DFT results

Q: What does GGA-PBEsol give for the (0001) surface of hcp Rh (space group P63/mmc) (8.8 Å film)?
A: The work function is 5.39 eV.
Experiment gives Rh (fcc, Fm-3m) a work function of 4.75 eV (polycrystal).

Task: estimate the r²SCAN result for a vanadium substitutional on Sn (next to 6 Se) in a sheet of ordered SnSe1.5S0.5 (1/12 substitution).
Answer: work function 6.35 eV

Q: What does GGA-PBEsol give for a CsCl-type YIr(1 1 0) slab (19.1 Å slab)?
A: The work function is 3.82 eV.

Q: What does GGA-PBEsol give for an ultrathin sheet of TiSnSe4 (space group C2/m) (layer count 3)?
A: The work function is 5.75 eV.

Task: estimate the GGA-PBE result for a thin film exposing the (100) face of NbMo5 (approx. thickness: 8 Å, orientation: {111} (parent cubic basis), substitution: W for outermost Mo).
Answer: work function 4.15 eV

Q: What does GGA-PBE give for a thin film exposing the (001) face of ScSb (roughly 12 angstroms thick)?
A: The work function is 4.31 eV.

Q: What does GGA-PBEsol give for a VSnH(11-20) slab (space group P-6m2) (6.5 Å slab)?
A: The work function is 4.20 eV.

Q: What does revPBE give for a W4GaS8(0 0 1) slab (space group F-43m) (4.9 Å slab)?
A: The work function is 4.34 eV.

Q: What does GGA-PBEsol give for an ordered Hf0.5Zr0.5C(1 1 0) slab (space group P4/mmm) (4.6 Å slab)?
A: The work function is 3.11 eV.

Q: What does MS2 give for an ultrathin sheet of graphite (C) (space group P63/mmc) (layer count 2) (remark: doubtful)?
A: The work function is 4.07 eV.
As measured, C (graphene, P63/mmc) has a work function of 4.34 eV (monolayer, film).

Q: What does GGA-PBE give for an In(1 1 0) slab (space group Fm-3m) (8.5 Å slab)?
A: The work function is 3.75 eV.
When In (I4/mmm) is measured, the work function is 4.2 eV (clean surface in vacuum).

Q: What does LDA give for a HfTa3(0 1 0) slab (space group Cmmm) (11.8 Å slab)?
A: The work function is 4.53 eV.